DFT results

Within r²SCAN, Ta₂AuC (tantalum gold carbide) (P6₃/mmc, no. 194) is found to have a formation energy of -0.5 eV atom⁻¹. Al2Ta6O11 (P-3m1) was studied in r2SCAN, Reuss's bound at 300 K, where its r2SCAN-calculated K_Reuss at 300 K equals 215.8 GPa. Within r2SCAN+rVV10, Na3W2O7 (P42/mnm) is found to have a formation energy of -2.3 eV atom⁻¹. Within r2SCAN+rVV10, Mg₂PbAs₂ (magnesium lead arsenide) (Pnma, no. 62) is found to have a total magnetic moment per atom of 0.0 μB per atom. Within r²SCAN, Al₄Si₃O₁₂ (I4₁22, no. 98) is found to have a formation energy of -3.1 eV atom⁻¹. Within r²SCAN, Ni4AlSi3 (R3) is found to have a total magnetic moment per atom of 0.0 μB per atom. Within r²SCAN, 8H-silicon carbide (P6₃mc, no. 186) is found to have a shear modulus of elasticity of 202 GPa and a Young's modulus (Y) of 467 GPa. Measurements on SiC (alpha, P63mc) find a shear modulus of 192 GPa (293 K). Measurements on SiC (hexagonal, P63mc) find a Young's modulus of 448 GPa. Ca2CuNi2V3O12 (Iba2) was studied in r2SCAN+U (remark: without scattering by spins), where its a-axis lattice thermal conductivity κ_lat at 300 K (r2SCAN+U, phonon BTE) equals 1.87 W/(m·K), its b-axis κ_L at 300 K from the phonon BTE with r2SCAN+U equals 2.17 W/(m·K), its r²SCAN+U Boltzmann transport lattice thermal conductivity κ_lat along [001] at 300 K equals 1.88 W/(m·K), its lattice thermal conductivity along the most conductive direction at 300 K (BTE, r2SCAN+U) equals 2.17 W/(m·K) and its r2SCAN+U BTE mean phonon thermal conductivity at 300 K neglecting phonon-isotope scattering equals 1.98 W/(m·K). NiAs-type nickel(II) sulfide was studied in r²SCAN, where its theoretical band-gap energy equals 0.7 eV. Experiment gives NiS (P63/mmc) a band gap of 0.15 eV (hexagonal NiAs-type, low-temperature phase, single crystal, optical reflectivity). ordered BeGe₀.₅Si₀.₅N₂ (Pmn2₁, no. 31) (temperature: 300, mass of: Ge, mass: 28.1) was studied in Boltzmann equation in r2SCAN, with Ge's mass set to 28.1, where its relative coherence contribution to the lattice thermal conductivity at 300 K (BTE, r2SCAN, one element's mass changed) equals 0.19 %, its four-phonon contribution to the total scattering rate of heat-carrying phonons at 300 K with one element's mass modified (BTE, r2SCAN) equals 1.8 %, its mean free path Λ_50 at which the normalized cumulative κ_lat reaches 0.5 (r²SCAN BTE, one element's mass modified, T = 300 K) equals 181.5 nm, its lattice thermal conductivity along the a axis at 300 K from the Boltzmann transport equation in r2SCAN with the atomic mass of one element changed equals 158.65 W/(m·K), its b-direction κ_ph at 300 K from the Peierls–Boltzmann equation at the r²SCAN level, with one element assigned a different atomic mass equals 113.78 W/(m·K) and its c-axis lattice thermal conductivity at 300 K from the Boltzmann transport equation in r2SCAN with the atomic mass of one element altered equals 134.28 W/(m·K). the Ba-Ag compound BaAg₃ (Pmma, no. 51) was studied in r2SCAN, for the best-conducting or the mean polarisation (remark: above a zero of ε1 at 3.71 eV that is too damped to count), where its lowest plasmon energy for the electric field along the most conductive direction or averaged over directions equals 7.74 eV. ZnIn₄ON₄ (Cmc2₁, no. 36) was studied in r2SCAN+rVV10, where its total magnetic moment per atom equals 0.0 μB per atom. Within r2SCAN+rVV10, ScZr3Sb2Te2 (P-3m1) (no spin) is found to have a V/N of 25 Å³ per atom. Within r²SCAN, OsIr7Al8 (Pm-3m) is found to have a total magnetic moment per atom of 0.0 μB per atom. Within r²SCAN, the (100) surface of Heusler Ru2TaGa (Fm-3m) is found to have a surface energy of 3.1 J m⁻². Within r2SCAN+rVV10, Tl₅VO₅ (thallium vanadium oxide) (I4̄, no. 82) is found to have a formation energy of -1.3 eV atom⁻¹. Within HSE06, La₂GeI₂ (R3̄m, no. 166) is found to have a theoretical smallest direct band-gap energy E_g,dir of 0.79 eV. ε1-Cu3Ge (Pmmn) was studied in PBEsol, where its V/N equals 12 Å³ per atom. Within HSE06, Sr₂MgC₆O₆N₆ (R3̄, no. 148) is found to have a formation energy of -1.2 eV atom⁻¹. NH4LiSeO4 (Pna21) was studied in r²SCAN, where its formation energy equals -0.9 eV atom⁻¹. Within r2SCAN+U, BeNiAs₂O₇ (P1, no. 1) (remark: the magnetic order is undecided) is found to have a largest atomic magnetic moment of 1.66 μB, a spontaneous magnetization of 0.22 T and a ferromagnetic stabilization energy relative to the lowest competing magnetic order of -0.2 meV per magnetic atom. Sc₄GeS₃ (R3̄m, no. 166) was studied in r²SCAN, where its crystallographic density D_x equals 3.88 g/cc, its energy relative to competing phases equals 42 meV atom⁻¹ and its density of states at the Fermi level equals 0.34 per eV per atom. Within r²SCAN, MgAl3GeN5 (Pmn21) is found to have an electronic dielectric permittivity ε_el (r2SCAN meta-GGA) of 4.37. RbY₂BiAl₂Ti₂O₁₂ (Cm, no. 8) was studied in r²SCAN, where its crystallographic density D_x equals 5.99 g/cc, its energy relative to competing phases equals 87 meV atom⁻¹ and its atomisation energy per atom equals 6.16 eV atom⁻¹. Within HSE06, Zn₂Be₃Si₅N₁₀ (Pc, no. 7) is found to have a formation energy of -1.1 eV atom⁻¹. Within Boltzmann equation in PET-MAD, on a structure that the potential relaxed and DFT didn't, BaHfW₂N₆ (barium hafnium tungsten nitride) (C2/c, no. 15) (temperature: 300) is found to have a mean phonon thermal conductivity κ_ph at 300 K from the Peierls-Boltzmann equation with a learned interatomic potential of 5.47 W/(m·K), a lattice thermal conductivity along the most conductive direction at 300 K from the Boltzmann transport equation with a machine-learned potential of 6.37 W/(m·K), a lowest principal lattice thermal conductivity (LTC) at 300 K from a phonon BTE calculation with a machine learning potential (MLP) of 4.75 W/(m·K), a ratio of maximum to minimum directional lattice thermal conductivity at 300 K from the Boltzmann transport equation with a machine learning interatomic potential of 1.34, an isotopically pure mean κ_L at 300 K (MLIP, BTE) of 5.49 W/(m·K) and a phonon ⟨Γ/ω⟩ at 300 K (MLIP, BTE) of 1.45 %. InSiTe₃ (R3̄, no. 148) (temperature: 600, bands: hse06, doping: 19) was studied in r2SCAN's bands fitted to HSE06's (with spin-orbit coupling), where its signed HSE06+SOC energy gap of the underlying bands (negative = overlap) equals 1.10 eV. Within G₀W₀@r2SCAN, before the exciton, ZnGa2ON2 (P3m1) is found to have a theoretical fundamental gap from G0W0 without electron–hole interaction of 2.23 eV. Within r2SCAN+rVV10, ScHfIrPtSb₂ (P3m1, no. 156) is found to have a formation energy of -1.2 eV atom⁻¹. the V-Mn-Co-Al compound V₂Mn₅Co₂Al₃ (I4mm, no. 107) was studied in r2SCAN+DMFT at 600 K with a fixed double counting, where its relative change in resistivity for a tenfold reduction in the assumed scattering rate equals 26 %, its paramagnetic PF (DMFT, 600 K) equals 0.7 μW/(cm K²) and its paramagnetic-state electron thermal conductivity at 600 K from dynamical mean-field theory equals 7.0 W/(m·K). Cu₃Ta₇O₁₉ (copper tantalum oxide) (P6₃/m, no. 176) was studied in r2SCAN+rVV10, where its shear modulus of elasticity equals 48 GPa and its Young's modulus (Y) equals 133 GPa. Within r²SCAN, the (022̄1) facet of Si₂B₇P₇ (R3m, no. 160) (remark: may be polar) is found to have a surface energy of 1.8 J m⁻².